## beta-anhydrous magnesium chloride in P-3m1, ultrathin sheet, 3 layers
PBE0 results
calculated E_g (direct): 7.749 eV
experimental value: bulk MgCl2 (R-3m): band gap = 9.2 eV

## corundum-type diindium trisulfide
HSE06+D3(BJ) results
calculated E_g (direct): 1.815 eV
experimental value: In2S3 (β, tetragonal, spinel type, I41/amd): smallest direct gap = 2.03 eV

## Ga3AsN2 (110) in Cmc2_1, 10.3 Å film
HSE03 results
calculated E_g (direct): 2.184 eV

## PtK2C2 (11-20) in P-3m1, 5.2 Å film
r2SCAN results
calculated E_g (direct): 1.124 eV

## Ga2Sc3N5 (110) in I4/mmm, 6.6 Å film
PBEsol results
calculated E_g (direct): 0.796 eV

## Mg2STe (010) in Cm, 8.7 Å film
HSE06 results
calculated E_g (direct): 3.198 eV

## SrBiS2F in P4/nmm, sheet, 2 layers
HSE06@PBE results
calculated E_g (direct): 1.061 eV
experimental value: SrBiS2F (P4/nmm): optical gap = 1.07 eV (at an unstated temperature, by optical absorption, on a powder)

## Mg2AsI in R3m
HSE06 results
calculated E_g (direct): 1.407 eV

## Al2InAs3 in I-4m2
PBE0@PBE results
calculated E_g (direct): 2.578 eV

## magnesium metasilicate, film with its surfaces parallel to the (001) planes, about 7 Å thick, with S for the outermost O
HSE06@PBE results
calculated E_g (direct): 2.899 eV

## B2CSe in R3m
HSE06@PBE results
calculated E_g (direct): 3.941 eV

## indium(II) selenide in R3m, ultrathin sheet, 1 layer
HSE03 results
calculated E_g (direct): 2.355 eV
experimental value: bulk InSe (rhombohedral, R3m): smallest direct gap = 1.35 eV